Simulation summary

[AM05] Co3Au (space group Pm-3m): total magnetic moment per atom = 1.26 μB per atom
[rSCAN] C14 Laves phase TiFe2 (remark: doubtful): total magnetic moment per atom = 1.05 μB per atom
[PBE] CuOsCa2O6 (space group Fm-3m), on the lattice of LiOsCa2O6 (remark: doubtful): total magnetic moment per atom = 0.15 μB per atom
[PBEsol] MnCoGe (space group P63/mmc): total magnetic moment per atom = 0.95 μB per atom [measured: saturation moment per atom = 0.9 μB (Ni2In type)]
[r2SCAN+rVV10] Mn2Fe2PtNi5 (space group P4mm), +1% uniaxial strain along [001]: total magnetic moment per atom = 1.75 μB per atom
[PBE+U] MnBiS2Cl (space group C2/m), +2% biaxial strain in the (001) plane: total magnetic moment per atom = 1.00 μB per atom
[PBEsol] L12 Ni3Pt (space group Pm-3m): total magnetic moment per atom = 0.59 μB per atom [measured: saturation moment per atom = 0.38 μB (Cu3Au type (L1_2), ordered, annealed, ordered; extrapolated to 0 K)]
[r²SCAN] CuNiGe2O6 (space group C2/c): total magnetic moment per atom = 0.00 μB per atom
[r²SCAN] Ti3Mn3InSb (space group Amm2), +2.4% biaxial strain in the (001) plane (remark: doubtful): total magnetic moment per atom = 0.79 μB per atom
[HSEsol] Lu2MoN2O2 (space group P-6m2), at 2.5 GPa: total magnetic moment per atom = 0.22 μB per atom
[PBE] TmAu (space group Pm-3m): total magnetic moment per atom = 0.66 μB per atom
[PBEsol] Fe3Sn (space group Fm-3m): total magnetic moment per atom = 1.58 μB per atom [measured: Fe3Sn (P63/mmc): saturation moment per atom = 1.7 μB (single crystal, 2 K, SQUID magnetometry)]